{"compound": "Y6Ru4ZnCd", "space_group": "#123", "method": "optPBE-vdW", "computed Eg [eV]": 0.00}
{"compound": "LaPt4AuGa2", "space_group": "#166", "method": "PET-OMat-S (machine-learned potential)", "volume [Å³/atom]": 18.9}
{"compound": "CsRbLi2Br4", "space_group": "Imm2", "system": "+1.2% shear strain between [100] and [010]", "method": "r2SCAN meta-GGA", "conduction-band effective mass [m_e]": 0.39}
{"compound": "V2Mo3", "space_group": "#166", "method": "DFT-LDA", "volume [Å³/atom]": 14.0}
{"compound": "CH3SiNO", "space_group": "Pnma", "system": "+1% biaxial strain in the (001) plane", "method": "RS-DDH", "computed smallest valence-to-conduction band gap at the same k-point [eV]": 9.358}
{"compound": "TiMoPdSi3", "space_group": "#38", "method": "OFR2", "average DOS within approximately ±0.2 eV of the Fermi level [states/eV per atom]": 0.616}
{"compound": "Fe5Si", "space_group": "P-62m", "method": "BLYP", "net magnetization [μB per atom]": 1.91}
{"compound": "C14H8S2", "space_group": "#14", "method": "HSE06+D3", "volume [Å³/atom]": 11.2, "experimental value": "volume 11.02 Å³/atom (123 K, diffraction)"}
{"compound": "Cs2GaH4F", "space_group": "#123", "system": "in the Cs2AlH4F lattice", "method": "HSE06 hybrid DFT", "lowest photon energy hν with α ≥ 10 μm⁻¹ [eV]": 4.620, "reflectivity at 589 nm [%]": 7.017, "refractive index at 589 nm": 1.721, "absorption index k at 589 nm": 0.000, "refractive index at 193 nm": 1.809, "absorption index k at 193 nm": 0.503}
{"compound": "Ba2UCdO6", "space_group": "#225", "method": "r2SCAN meta-GGA", "remark": "doubtful", "hole effective mass mh* harmonically averaged over directions [m_e]": 1.166}
{"compound": "Mn3FeAl4", "space_group": "#123", "system": "-4.5% strain along the [001] axis, no transverse cell relaxation", "method": "r2SCAN meta-GGA", "net magnetization [μB per atom]": 0.82}
{"compound": "CoCu15", "space_group": "#187", "method": "HSE12s", "computed Eg [eV]": 0.00}